optB88-vdW gives 3R-molybdenum ditelluride (remark: without LO-TO splitting) a highest optical phonon frequency at Γ of 274 cm-1. As measured, MoTe2 (P63/mmc) has a highest zone-centre phonon of 290 cm⁻¹ (micro-Raman). PBE+D3 gives rhombohedral antimony (biaxial ε_∥ = -1.2%, (0001) plane) (remark: without LO-TO splitting) a highest optical phonon frequency at Γ of 147 cm-1. Measurements on unstrained Sb (R-3m) find a highest zone-centre phonon of 155.8 cm⁻¹ (single crystal, 7 K, femtosecond pump-probe reflectivity). PET-OMat-S (machine-learned potential) predicts that GeSiN2O [Cm] (biaxial ε_∥ = -1%, (001) plane) (remark: without LO-TO splitting) has a highest optical phonon frequency at Γ of 964 cm-1. PET-MAD-S 1.6 (machine-learned potential) predicts that ordered In0.8Ga0.2P [R3m] (remark: without LO-TO splitting) has a highest optical phonon frequency at Γ of 364 cm-1. MACE-MPA-0 (machine-learned potential) gives Ba4PbHf5O15 [P4/mmm] (remark: without LO-TO splitting) a highest optical phonon frequency at Γ of 740 cm-1. PBEsol gives LiFeN [P63mc] (remark: without LO-TO splitting) a highest optical phonon frequency at Γ of 750 cm-1. SevenNet-0 (machine-learned potential) predicts that LaPb2TaO6 [P4/mmm] (remark: without LO-TO splitting) has a highest optical phonon frequency at Γ of 788 cm-1. PBE predicts that LuPdZnAl [F-43m] (remark: without LO-TO splitting) has a highest optical phonon frequency at Γ of 203 cm-1.